DFT results

At the SevenNet-0 (machine-learned potential) level, trigonal Nb2WCN2 [P3m1] (+0.8% uniaxial strain along [0001]) shows a V/N of 11.2 Å^3/atom.
At the DFT (PBE) level, orthorhombic CaMgNH [Imma] shows a V/N of 13.7 Å^3/atom.
According to WC, cubic Mg2AgCd [Fm-3m] (at 4 GPa) has a V/N of 18.0 Å^3/atom.
At the DFT (PBEsol) level, TiO2 [P3221] shows a V/N of 19.6 Å^3/atom. In the lab, TiO2 (P42/mnm) shows a volume of 10.39 Å³/atom (diffraction).
At the DFT (r2SCAN) level, tetragonal ThCu2Sn2 [P4/nmm] (-1% biaxial strain in the (001) plane) shows a V/N of 20.6 Å^3/atom.
At the DFT (PBEsol) level, rhombohedral Ga5As3Sb2 [R3m] shows a V/N of 25.6 Å^3/atom.
According to DFT (PBEsol), rocksalt yttrium monobismuthide has a V/N of 30.3 Å^3/atom.
According to DFT (PBEsol), Mn2Cu3 [I4/mmm] has a V/N of 12.3 Å^3/atom.
At the DFT (r2SCAN) level, orthorhombic PbNi2O3 [Cmmm] (at 6 GPa) shows a V/N of 12.7 Å^3/atom.
According to DFT-LDA, tetragonal MgZnO2 [P-4m2] (-3% biaxial strain in the (001) plane) has a V/N of 11.3 Å^3/atom.
According to DFT (PBEsol), rhombohedral ZnZrH6 [R-3m] (at 5 GPa) has a V/N of 6.4 Å^3/atom.
At the DFT (PBE) level, tetragonal technetium(IV) oxide [P42/mnm] shows a V/N of 10.9 Å^3/atom.
According to GFN1-xTB (tight binding), monoclinic SnSi5Ge6 [C2] (-1% biaxial strain in the (010) plane) has a V/N of 23.5 Å^3/atom.
At the PET-OMAD-S (machine-learned potential) level, CuAu-ordered Ga2PAs [P-4m2] shows a V/N of 21.4 Å^3/atom.
According to MACE-MPA-0 (machine-learned potential), rhombohedral SiGe [R-3m] (+0.75% biaxial strain in the (0001) plane) has a V/N of 21.9 Å^3/atom.
According to DFT (r2SCAN), CsCu3S2 [P-3m1] has a V/N of 27.3 Å^3/atom.
At the rSCAN level, tetragonal Ti2PdZn [P4/mmm] (+2% biaxial strain in the (001) plane) shows a V/N of 15.6 Å^3/atom.
At the PET-OMat-S (machine-learned potential) level, tetragonal TaNbRu6 [P4/mmm] shows a V/N of 14.8 Å^3/atom.
According to PET-MAD-S 1.6 (machine-learned potential), rhombohedral In4GaP3As2 [R3m] has a V/N of 25.7 Å^3/atom.
According to MACE-MPA-0 (machine-learned potential), cubic MnCo3 [Pm-3m] (remark: not the ground state) has a V/N of 11.2 Å^3/atom.
According to DFT (r2SCAN), rhombohedral MoCr3Si4 [R3] has a V/N of 12.5 Å^3/atom.
According to DFT-LDA, GeSc2SeTe3 [Imm2] has a V/N of 25.7 Å^3/atom.
At the PET-OMat-S (machine-learned potential) level, monoclinic SnHf6Ge7 [C2/m] (remark: doubtful: it relaxed to a cell whose proportions differ from the given one's by over 8%) shows a V/N of 19.5 Å^3/atom.
According to EAM (force field), trigonal Ti2TaCu3 [P3m1] (at 15 GPa) has a V/N of 13.4 Å^3/atom.